Calculated properties

With PET-OMat-S (machine-learned potential), we obtain for antifluorite dipotassium selenide a volume of 38.9 Å³ per atom. Experimentally, it has a volume of 37.69 Å³/atom (diffraction).
Calculations on sphalerite zinc monoselenide with LDA yield a volume of 21.8 Å³ per atom. As measured, it has a volume of 22.76 Å³/atom (diffraction).
With PBE, we obtain for Cs2SnBrClI4 (space group I4mm, tetragonal) a volume of 43.9 Å³ per atom.
With r2SCAN, we obtain for SnTiO4 (space group P312, trigonal) a volume of 24.6 Å³ per atom.
Calculations on CdCuS2 (space group P3m1) with PBEsol yield a volume of 20.4 Å³ per atom.
Calculations on GaSe (space group P-6m2) with PBE+D3(BJ) yield a volume of 24.5 Å³ per atom. Measurements on it find a volume of 24.14 Å³/atom (diffraction).
With LDA, we obtain for SiC3 (space group P-4m2) a volume of 7.7 Å³ per atom.
Calculations on ordered Mg0.5Hg0.5Se (space group R3m, rhombohedral) with r2SCAN yield a volume of 27.9 Å³ per atom.
With PBEsol, we obtain for Mg3SbAs (space group Pmm2) a volume of 26.2 Å³ per atom.
Calculations on double perovskite strontium magnesium tungstate (space group I4/m, tetragonal) with CHGNet 0.3.0 (machine-learned potential) yield a volume of 12.9 Å³ per atom.
With MACE-MPA-0 (machine-learned potential), we obtain for CsTlI3 (space group Pm-3m, cubic) a volume of 50.4 Å³ per atom.
Calculations on Ga4As3N (space group P-43m, cubic) with PET-MAD-S 1.6 (machine-learned potential) yield a volume of 19.4 Å³ per atom.
With PBEsol, we obtain for ordered In0.4Ga0.2Al0.4As (space group R3m, rhombohedral) a volume of 24.9 Å³ per atom.
Calculations on VAu4 (space group I4/m, tetragonal) with PET-OMat-S (machine-learned potential) yield a volume of 17.1 Å³ per atom.
With PET-OMAD-S (machine-learned potential), we obtain for ordered CaSn0.5Ge0.5 (space group Amm2, orthorhombic) a volume of 26.7 Å³ per atom.
Calculations on PtPdCo2Si2Ge2 (space group Pm, monoclinic) with PBE yield a volume of 14.2 Å³ per atom.
Calculations on Zr3TiO8 (space group I-42m) with PET-OMAD-S (machine-learned potential) yield a volume of 10.9 Å³ per atom.
Calculations on ordered LiZnAs0.5P0.5 (space group P-4m2, tetragonal) with PET-OMAD-S (machine-learned potential) yield a volume of 16.0 Å³ per atom.
With r2SCAN+D3(BJ), we obtain for AlB5N5As (space group P1, triclinic) a volume of 12.4 Å³ per atom.
With LDA, we obtain for ordered Sn0.375Si0.125Ge0.5 (space group P-43m, cubic) a volume of 25.4 Å³ per atom.
With r2SCAN, we obtain for Si3Ge (space group C2) a volume of 18.9 Å³ per atom.
With PET-OMat-S (machine-learned potential), we obtain for Ag2LiCl2Br (space group P3m1) a volume of 21.7 Å³ per atom.
With PBEsol, we obtain for zinc blende copper monochloride (space group F-43m, cubic) a volume of 18.7 Å³ per atom. In the lab, CuCl (F-43m) shows a volume of 19.90 Å³/atom (diffraction).
With PBE, we obtain for Sr4MoRuO8 (space group Cmmm, orthorhombic) a volume of 14.1 Å³ per atom.